DFT results

Task: estimate the r2SCAN+rVV10 result for the potassium iron selenide KFeSe₂ (space group C2/c).
Answer: site magnetic moment (max.) 3.31 μB and net magnetization 0.00 T
Experiment gives KFeSe2 (C2/c) an ordered moment of 3 μB (powder, for Fe, neutron diffraction).

Task: estimate the the Bethe-Salpeter equation (on r2SCAN's bands, from G0W0's gap) result for SrSiHF₇ (space group P1) (gap: G0W0).
Answer: calculated E_opt (lowest bright exciton, QP gap from G0W0) 11.02 eV

Task: estimate the r2SCAN, of the electrons alone, at long wavelengths result for the sodium thorium titanium oxide Na₂ThTi₃O₉ (space group Pnma).
Answer: optical index n 2.284 and refractive index anisotropy (Δn) 0.112

Q: What does the Bethe-Salpeter equation (on r2SCAN's bands) give for orthorhombic Ag₂CrO₄?
A: The lowest singlet exciton binding energy from the Bethe–Salpeter equation is 0.485 eV, the energy of the first bright exciton relative to the lowest singlet exciton is 0.000 meV, the energy of the first non-dark singlet exciton relative to the lowest singlet is 0.000 meV, the total oscillator strength per unit volume of the lowest-energy bright exciton is 0.14 per nm³, the oscillator strength of the first bright exciton along its strongest polarization direction is 0.4 per nm³ and the singlet–triplet exchange splitting of the lowest exciton is 105.0 meV.

Task: estimate the r2SCAN result for the cesium thallium chloride Cs₃TlCl₄ (space group R3m).
Answer: formation energy from the elements -2.0 eV per atom

Task: estimate the r2SCAN+rVV10 result for the bismuth manganese chromium sulfide BiMnCrS₄ (space group P2/m).
Answer: cell volume per atom 20 Å^3/atom

Task: estimate the r2SCAN result for the strontium thorium nitride SrThN₂ (space group R3̄m).
Answer: optical permittivity ε_opt 6.92

Task: estimate the r2SCAN result for LuBi₂O₄Br (space group P4/mmm).
Answer: formation energy from the elements -2.1 eV per atom

Q: What does r2SCAN+rVV10 give for the K-Tl-Bi compound KTl₂Bi (space group Fm3̄m)?
A: The flat-surface absorptance averaged over the solar spectrum is 45 %, the −Re(ε)/Im(ε) at a wavelength of 800 nm is 0.00 and the principal plasma energy ratio ħω_p,mid/ħω_p,max is 1.

Task: estimate the HSE06 result for the cesium bismuth copper sulfide CsBi₂CuS₄ (space group Cmcm).
Answer: calculated min. direct gap 1.17 eV

Q: What does r2SCAN give for Ca2ZnH6 (space group Fm-3m) (gap: own, wavelength: 589, thickness: 500)?
A: The calculated Kane energy EP of the lowest direct interband transition is 0.00 eV.

Q: What does phonons alone in r2SCAN, at 300 K give for LiBaAuSbAs (space group P4/nmm)?
A: The r2SCAN electron mean free path at 300 K is 7.3 nm.